DFT results

We ran HSE06 on CsCl-type ScRh and found that its calculated band gap is 0.00 eV. Experimentally, it has a band gap of 0 eV (CsCl type, a metal, no gap).

When Si2H12B2N2 (P21/c) is calculated with LDA, the mean electron effective mass is 0.87 m_e.

When CsPbI3 (Cmcm) (+1.6% biaxial strain in the (001) plane) is calculated with MS2, the volume is 47.4 Å³/atom. In the lab, unstrained CsPbI3 (Pnma) shows a volume of 47.46 Å³/atom (295 K, diffraction).

We ran MS-B86bl on Fe$_{2}$InSi (#123) and found that its net magnetic moment is 0.20 μB/atom.

When iron monoboride (#187) (+1.5% [1-100] uniaxial strain) is calculated with LDA, the volume is 7.8 Å³/atom. When unstrained FeB (Pnma) is measured, the volume is 8.23 Å³/atom (300 K, diffraction).

We ran HSE06 on Li$_{4}$Sr$_{4}$Bi$_{3}$Sb (#107) (+1.5% strain along [100], no Poisson relaxation) and found that its calculated smallest direct gap is 1.216 eV, its hole mass (harmonic mean over directions) is 0.209 m_e, its energy relative to the unstrained cell is 1.349 meV/atom and its uniaxial stress, positive in tension is 0.974 GPa.

We ran CHGNet 0.3.0 (machine-learned potential) on Ni4AuIn (C2/m) and found that its volume is 13.6 Å³/atom.

When RbIF6 (R-3m) is calculated with HSEsol, the calculated smallest direct gap is 5.161 eV and the median energy of the optical transitions is 9.491 eV.

When C16H12N2O8PtS4 (P-1) is calculated with HSE06+D3(BJ) (remark: doubtful: the cell isn't fully relaxed), the lowest optical phonon at the zone centre (negative if imaginary) is 50.78 cm⁻¹.

When Na$_{2}$ZnSiSe$_{4}$ (#82) is calculated with PBEsol (remark: without LO-TO splitting), the highest zone-center phonon frequency is 415 cm-1.

We ran r2SCAN+rVV10 on NbMoTe4 (Amm2) and found that its lattice constant a is 3.657 Å, its lattice constant b is 13.88 Å, its lattice constant c is 6.256 Å, its density is 7.311 g/cm³, its mean distance to the nearest neighbour is 2.740 Å and its shortest distance from Nb to its first shell of neighbours is 2.780 Å.

When RuSi$_{2}$ (#123) is calculated with PBEsol, the formation energy is -0.47 eV/atom. As measured, RuSi2 (phase not stated) has a formation enthalpy of -16 kcal/mol, or -0.231 eV/atom (298 K).